First-principles data

When unstrained ZrO2 (tetragonal, P42/nmc) is measured, a = 5.11 Å (face-centred fluorite-type cell) and the density is 6.09 g/cm³ (ceramic, Y2O3-stabilised). ZrO2 (zirconium oxide) in P42/nmc, no. 137 (-0.5% (001) biaxial strain) was studied in GGA-PBEsol, where its length of lattice vector a equals 3.569 Å, its c-axis lattice parameter equals 5.188 Å, its ρ_calc equals 6.193 g/cm3, its average nearest-neighbor distance equals 2.072 Å, its smallest first-neighbour distance of oxygen equals 2.072 Å and its longest center-to-vertex distance in the O coordination polyhedron equals 2.072 Å.
Measurements on FeNi2 (awaruite, Pm-3m) find a density of 8.1 g/cm³ (natural mineral, specific gravity, minor Co, S and SiO2). Within GGA-PBE, FeNi2 in Cmcm, no. 63 is found to have a ρ_calc of 8.580 g/cm3, an average nearest-neighbor distance of 2.483 Å, a length of lattice vector a of 3.544 Å, a b lattice parameter of 10.65 Å and a c-axis lattice parameter of 3.552 Å.
Within PET-MAD-S 1.6+D3(BJ) (machine-learned potential), ordered In0.5AlGa0.5S3 in R3, no. 146 is found to have a cell volume per atom of 18.4 Å3/atom.
ordered Mg0.2Zn0.8S in R3m, no. 160 was studied in r²SCAN, where its direction-averaged hole mass m_h (harmonic mean) equals 0.518 m_e.
Experimentally, ScPO4 (I41/amd) has a volume of 10.43 Å³/atom (diffraction). Within SevenNet-l3i5 (machine-learned potential), ScPO4 (scandium orthophosphate) in I-4, no. 82 is found to have a cell volume per atom of 22.1 Å3/atom.
Within PBE+D3, ordered InSe0.5S0.5 in Cm, no. 8 (remark: doubtful: it includes the strain energy of another functional's geometry) is found to have an E − E(P21/m ordering) of -0.162 meV per atom.
Sr3NP in Pm-3m, no. 221 was studied in GW (G0W0@PBE), where its theoretical energy gap equals 1.06 eV.
wolframite-type ScTaO4 in P2/c was studied in GGA-PBE, where its average nearest-neighbor distance at the 8-coordinate Sc site equals 2.417 Å.
NbSnSe2Te2 in P-6m2, no. 187 (at a pressure of 3 GPa) was studied in PW91, where its DOS within ~0.2 eV of E_F equals 0.509 states/eV per atom.
Within GGA-PBE, ordered LuTa0.5Nb0.5O4 in P2, no. 3 is found to have a direction-averaged hole mass m_h (harmonic mean) of 1.960 m_e.
When CoPt (P4/mmm) is measured, the volume is 13.34 Å³/atom (diffraction). Within GGA-PBEsol, L10 CoPt ((001)-layered antiferromagnetic order) is found to have a cell volume per atom of 12.9 Å3/atom.
Within PBE+D3(BJ), BiSb3Se2Te3S in Cm, no. 8 ([010]–[100] shear strain: +1.2%) is found to have an average nearest-neighbor distance of 2.865 Å, a smallest first-neighbour distance of selenium of 2.750 Å and a longest center-to-vertex distance in the Se coordination polyhedron of 2.887 Å.
TaFe2 in Fd-3m was studied in GGA-PBE, where its DOS within ~0.2 eV of E_F equals 1.281 states/eV per atom, its near-E_F spin polarization equals -18.32 % and its max. atomic spin moment m_s equals 1.327 μB.
MoFeCo2P2 in P-62m, no. 189 was studied in LDA (remark: doubtful: it includes the strain energy of another functional's geometry), where its heat of formation equals -0.68 eV per atom.
Within GGA-PBE, PbCdH4 in P4/mmm, no. 123 (at a pressure of 2 GPa) is found to have a cell volume per atom of 12.3 Å3/atom.
Within optB86b-vdW, ordered In0.5Ga0.5Se0.5Te0.5 in P4mm, no. 99 (remark: doubtful: it includes the strain energy of another functional's geometry) is found to have a heat of formation of -0.09 eV per atom.
Measurements on BN (P63mc) find a Knoop hardness of 3400 kgf/mm² (wurtzite), a longitudinal speed of sound of 16000 m/s (wurtzite, orientational average, inelastic X-ray scattering) and a transverse speed of sound of 11450 m/s (wurtzite, orientational average, inelastic X-ray scattering). Measurements on BN (cubic, F-43m) find a Poisson's ratio of 0.15. w-BN in P63mc was studied in optB88-vdW, where its single-crystal elastic constant C33 equals 1016 GPa, its single-crystal elastic constant C44 equals 332.9 GPa, its ν_VRH equals 0.117, its Vickers hardness (empirical model) equals 58.15 GPa, its longitudinal sound velocity v_l (polycrystalline) equals 16.03 km/s and its aggregate shear-wave velocity V_S equals 10.56 km/s.
In the lab, LiNbO3 (R3c) shows a smallest direct gap of 4.0 eV (single crystal, 298 K, direct transition). Within GW (G0W0@LDA), LiNbO3 (LN) in R3m, no. 160 is found to have a theoretical lowest direct bandgap of 5.452 eV.
Within GGA-PBEsol, ordered Hf0.5Zr0.25Ti0.25O2 in Cmmm, no. 65 (biaxially strained by +2.4% in the (010) plane, cell otherwise fixed) is found to have a theoretical lowest direct bandgap of 2.440 eV.
Within PBE+D3(BJ), ordered SnS0.5Se1.5 in P3m1, no. 156 is found to have a cell volume per atom of 24.8 Å3/atom.
Within GGA-PBEsol, Sc2LuAlO6 in P-6m2, no. 187 is found to have a ρ_calc of 5.412 g/cm3, an average nearest-neighbor distance of 2.007 Å, a length of lattice vector a of 3.422 Å, a c-axis lattice parameter of 11.73 Å and an average nearest-neighbor distance at the 5-coordinate Lu site of 2.071 Å.
Within GGA-PBEsol, IrRu3 in Cmmm (at 4 GPa) is found to have a cell volume per atom of 13.9 Å3/atom.
As measured, unstrained InP (zincblende, F-43m) has a highest zone-centre phonon of 308.2 cm⁻¹ (4.2 K, quoted from earlier work). Within GGA-PBEsol, WZ indium(III) phosphide (-1% (0001) biaxial strain) (remark: without LO-TO splitting) is found to have a highest optical phonon frequency at Γ of 333 cm-1.
Ta3TiC4 in Pmmm (+1.5% uniaxial strain along [010]) was studied in GGA-PBE (remark: doubtful: the k-mesh, or the interpolation on it, may be too coarse), where its DOS within ~0.2 eV of E_F equals 0.337 states/eV per atom.
LuY in P-6m2 was studied in SCAN, where its DOS within ~0.2 eV of E_F equals 1.683 states/eV per atom and its Fermi velocity averaged over the Fermi surface equals 3.007 10⁵ m/s.
Within r²SCAN, RuZrN2 in P-6m2, no. 187 is found to have a DOS within ~0.2 eV of E_F of 0.629 states/eV per atom and a Fermi velocity averaged over the Fermi surface of 2.875 10⁵ m/s.
WSn2 in P6222, no. 180 was studied in AM05 (remark: doubtful), where its cell volume per atom equals 19.0 Å3/atom.
Al4NPAs2 in R3m, no. 160 was studied in GGA-PBE, where its cell volume per atom equals 19.4 Å3/atom.
Within r²SCAN, Li2BaMgP2O8 in P-3, no. 147 (remark: doubtful) is found to have a direction-averaged hole mass m_h (harmonic mean) of 3.175 m_e.
ordered InSe0.75S0.25 in Pm-3m, no. 221 (uniaxial strain ε = +1.5% along [111]) was studied in r²SCAN (remark: without LO-TO splitting), where its highest optical phonon frequency at Γ equals 151 cm-1.
Within GGA-PBEsol, Sc2GeSiO7 in Cm, no. 8 is found to have an average electron effective mass of 2.40 m_e.
Within LDA, SnPb3Si in R3m, no. 160 is found to have a cell volume per atom of 34.2 Å3/atom.